Experimentally, unstrained Fe0.5Ni0.5 (alloy, Fm-3m) has a saturation moment per atom of 1.69 μB (experimental value quoted from Swartzendruber et al.). We ran DFT-LDA on L10 FeNi in P4/mmm, No. 123 (uniaxial strain ∥ [001]: +3%, transverse dimensions constant) and found that its magnetic moment per atom is 1.47 μB per atom.
When In0.5Ga0.5N (alloy, wurtzite, P63mc) is measured, the band gap is 1.75 eV (film, 295 K, optical absorption). When ordered In<sub>0.5</sub>Ga<sub>0.5</sub>N in R3m, No. 160 is calculated with DFT-LDA, the calculated direct gap E<sub>g</sub>,dir is 0.191 eV.